1. SrTaNO2 (Ima2), -4.5% biaxial strain in the (001) plane, other dimensions held: CAM-B3LYP calculated band gap 4.75 eV; vs expt.: unstrained SrTaNO2 (perovskite, I4/mcm): optical gap = 2.1 eV (powder, 298 K, diffuse reflectance onset)
2. RuMo₄Ni (P3m1), under an applied pressure of 10 GPa: CHGNet 0.3.0 (machine-learned potential) average volume per atom 14.3 Å³/atom
3. C₂H₆Hg₂O₆Se₂ (C2/c), under an applied pressure of 6 GPa: r2SCAN+D4 hole effective mass mh* harmonically averaged over directions 1.716 m_0
4. MgCu2SiS2Se2 (C2): MS0 effective mass of electrons 0.21 m_0
5. Sr₂SnF₈ (C2/m): PET-MAD-S 1.6+D3(BJ) (machine-learned potential) formation energy from the elements -3.62 eV per atom
6. β-RbCrCl₃: mBJ total magnetic moment per atom 0.80 μ_B/atom
7. Cu₂Ge (P-62m): r2SCAN+rVV10 calculated band gap 0.00 eV
8. Ta₅Cr₃ (P4/mmm): PET-OMat-S (machine-learned potential) elastic tensor component C44 42.82 GPa, Poisson's ratio from the Hill-averaged bulk and shear moduli 0.371, speed of sound (longitudinal, polycrystalline) 4.502 km s⁻¹, polycrystalline transverse sound velocity 2.035 km s⁻¹, θD from elastic constants 272.8 K
9. V₃Ru₂Fe₂ (C2/m), 120-degree spiral spin configuration: rVV10 total magnetic moment per atom 0.00 μ_B/atom
10. Pt₂Al (Pmma), ε_biax = -3% in the (100) plane: MEAM (force field) strain energy 28.59 meV per atom, mean biaxial stress (tension positive) -10.43 GPa
11. Sb₈O₈Te₃S (P4/mmm): HSE06 hybrid DFT electronic DOS in a window of about ±0.4 eV centered on the Fermi energy 0.052 states/eV per atom
12. InCuO (Cmme), under an applied pressure of 2.5 GPa: SCAN (remark: doubtful: the average over energy may be far from the value at the Fermi level itself, and can even change the other way) electronic DOS in a window of about ±0.4 eV centered on the Fermi energy 0.206 states/eV per atom
13. ordered Hf₀.₂₅Zr₀.₇₅S₀.₂₅Te₁.₇₅ (P3m1), under an applied pressure of 1.5 GPa: DFT-LDA calculated band gap 0.00 eV
14. CH₃Br (Cmc2₁): r2SCAN+D3(BJ) effective mass of electrons 0.83 m_0
15. Cu₃SbTe₄ (P-43m): HSE06 hybrid DFT (remark: doubtful: it includes the strain energy of another functional's geometry) formation energy from the elements -0.15 eV per atom
16. Al₂B₂P₃Sb (R3m): PET-MAD-S 1.6 (machine-learned potential) average volume per atom 17.7 Å³/atom
17. ordered ReTiS₁.₅Te₂.₅ (P3m1): optB88-vdW formation energy from the elements -0.46 eV per atom
18. Sr2Mn4Si3Ge (Amm2), at 4 GPa: HSE06 hybrid DFT total magnetic moment per atom 1.37 μ_B/atom
19. C₆Br₆ (P2₁/c), +1.5% biaxial strain parallel to (100), zero out-of-plane strain: rVV10 effective mass of electrons 0.54 m_0
20. Ba₃GeAlSn₂ (Imm2): DFT (PBEsol) average volume per atom 33.5 Å³/atom
21. B2 titanium aluminide: MACE-MPA-0 (machine-learned potential) formation energy from the elements -0.27 eV per atom; vs expt.: TiAl (L10 (γ), P4/mmm): formation enthalpy = -75.3 kJ/mol (298 K)
22. Ba₂AlBiO₆ (Fm-3m): HSE06 hybrid DFT average volume per atom 13.3 Å³/atom
23. magnesium metasilicate post-perovskite, under an applied pressure of 1.5 GPa: DFT (PBEsol) power reflection coefficient at 589 nm 9.107 %, index of refraction n for 589 nm light 1.864, optical constant k at λ = 589 nm 0.000, index of refraction n for 193 nm light 2.087, optical constant k at λ = 193 nm 0.153; vs expt.: MgSiO3 (clinoenstatite) at ambient pressure: refractive index = 1.66 (at 589 nm, single listed index)
24. Hg2Zn2S3Te (R3m), -0.5% biaxial strain in the (11-20) plane: HSE06 hybrid DFT calculated band gap 0.00 eV
25. BaScB2O6 (R-3), +1% uniaxial strain along [1-100]: r2SCAN meta-GGA electronic DOS in a window of about ±0.2 eV centered on the Fermi energy 0.495 states/eV per atom, strain energy 0.539 meV per atom, uniaxial stress (tension positive) 1.351 GPa
26. CoNi₄Al₅ (P3m1): DFT (PBEsol) average volume per atom 12.5 Å³/atom
27. Pt4Cu2Se3S3 (P3m1): HSE03 (remark: doubtful) calculated lowest direct bandgap 0.685 eV
28. Ti₃Te₄ (R-3m): r2SCAN meta-GGA electronic DOS in a window of about ±0.2 eV centered on the Fermi energy 0.814 states/eV per atom
29. U₂Rh₂In (P4/mbm): DFT-LDA electronic DOS in a window of about ±0.2 eV centered on the Fermi energy 2.382 states/eV per atom, spin polarization around the Fermi energy 46.20 %, maximum local spin moment 0.934 μB
30. NiPt (Amm2), +1% uniaxial strain along [001]: PBEsol+SOC total magnetic moment per atom 0.51 μ_B/atom; vs expt.: unstrained Ni0.5Pt0.5 (alloy, Fm-3m): saturation moment per atom = 0.22 μB (average moment per atom)
31. tin disulfide, two-dimensional (2D) nanosheet: r2SCAN meta-GGA IP 7.12 eV
32. SnPbGe₂ (Pmc2₁): mBEEF electronic DOS in a window of about ±0.2 eV centered on the Fermi energy 0.063 states/eV per atom